First-principles data

At the DD-r²SCANH with spin-orbit coupling level, defect chalcopyrite HgGa2Se4 in I-4 shows a calculated bandgap energy of 1.98 eV. As measured, it has a band gap of 1.95 eV.

According to DFT-r2SCAN, Co3Ni in #221 has a calculated bandgap energy of 0.00 eV.